{"compound": "V8Co", "space_group": "R-3", "system": "(22-43) surface", "method": "DFT (r2SCAN)", "E_vac − EF [eV]": 3.71}
{"compound": "BaGdZn2Ge2", "space_group": "P63/mmc", "system": "(11-28) surface", "method": "DFT (r2SCAN)", "E_vac − EF [eV]": 3.35}
{"compound": "(100)-oriented NiTc surface", "space_group": "P4/mmm", "method": "DFT (r2SCAN)", "E_vac − EF [eV]": 4.70}
{"compound": "Mn2Co3Si", "space_group": "P63/mmc", "system": "(10-11) surface", "method": "DFT (r2SCAN)", "E_vac − EF [eV]": 3.96}
{"compound": "(213)-oriented alpha-Pt2Si surface", "method": "DFT (r2SCAN)", "E_vac − EF [eV]": 5.17, "lab value": "Pt2Si (I4/mmm): work function 5.17 eV (photoemission in ultrahigh vacuum)"}
{"compound": "Hf2BeSi", "space_group": "P21/m", "system": "(012) surface", "method": "DFT (r2SCAN)", "E_vac − EF [eV]": 4.28}
{"compound": "B20 RuGe", "space_group": "P213", "system": "(100) surface", "method": "DFT (r2SCAN)", "E_vac − EF [eV]": 4.60}
{"compound": "(20-21)-oriented V3C surface", "space_group": "P6322", "method": "DFT (r2SCAN)", "E_vac − EF [eV]": 3.74}